DFT results

Crystal	Space group	Case	Theory	Remark	Theoretical band-gap energy [eV]	observed
Li<sub>2</sub>BaSnS<sub>4</sub>	I-42m	start: r²SCAN	GW (G₀W₀@r2SCAN)	-	4.33	band gap = 3.07 eV (tetragonal)
Bi(BF<sub>4</sub>)F<sub>2</sub>	P1	-	r2SCAN+rVV10	-	5.84	-
AlSiTe	R-3m	-	r2SCAN+rVV10	-	1.14	-
SrNb2O6	Pbcn	-	HSE06 hybrid DFT	-	5.32	SrNb2O6 (P21/c): band gap = 4.18 eV (powder, UV-vis diffuse reflectance absorption edge)
Sr2GaO3Cl	P4/nmm	-	HSE06 hybrid DFT	-	4.15	-
Bi<sub>2</sub>InS<sub>4</sub>Cl	C2/m	-	HSE06 hybrid DFT	-	2.43	-
Na<sub>2</sub>MgSnS<sub>4</sub>	I-4	-	HSE06 hybrid DFT	-	3.44	-
orthorhombic PdSn	-	-	r2SCAN meta-GGA	-	0.00	band gap = 0 eV (B31, a metal, no gap)
Cu3K2P2Rb	R-3m	-	HSE06 hybrid DFT	-	2.08	-
Li2BeF4	Cmcm	-	HSE06 hybrid DFT	-	10.64	-
KSnAs	P6<sub>3</sub>mc	-	G0W0 with spin-orbit coupling	-	1.38	optical gap = 0.65 eV (from a Tauc plot for an indirect gap, at an unstated temperature, by diffuse reflectance)
LiGaH4	I41/a	-	HSE06 hybrid DFT	-	4.85	-
Cs<sub>2</sub>TlIrF<sub>6</sub>	Fm-3m	-	HSE06 hybrid DFT	-	4.19	-
Sr<sub>3</sub>WO<sub>6</sub>	P2<sub>1</sub>/c	-	DD-r2SCANH with spin-orbit coupling	-	5.58	-
Y<sub>2</sub>(CO<sub>3</sub>)<sub>2</sub>(SO<sub>4</sub>)	C2	-	r2SCAN meta-GGA	-	6.12	-
VO<sub>2</sub>F	Pc	-	r2SCAN meta-GGA	-	1.98	-
Ca<sub>3</sub>La<sub>2</sub>Ge<sub>3</sub>O<sub>12</sub>	Ia-3d	-	r2SCAN meta-GGA	-	3.65	-
ordered Sr<sub>0.5</sub>Ca<sub>0.5</sub>TiO<sub>3</sub>	R3	-	HSE06 hybrid DFT	-	4.07	-
PON	Cc	-	HSE06 hybrid DFT	-	6.71	-
CsSm<sub>2</sub>CuSe<sub>4</sub>	Cmcm	-	HSE06 hybrid DFT	4f levels left out	1.69	-
Nb<sub>2</sub>NCl<sub>2</sub>	R-3m	-	rev-vdW-DF2	-	0.00	-
α-NaFeO2-type SrHfN2	R-3m	-	HSE06 hybrid DFT	-	1.19	-
MgMo<sub>3</sub>SeS<sub>3</sub>	P-1	-	HSE06 hybrid DFT	-	2.06	-
ordered Cs<sub>0.5</sub>Na<sub>0.5</sub>AcO<sub>2</sub>	P6<sub>3</sub>/mmc	-	GW (G₀W₀@r2SCAN)	-	5.10	-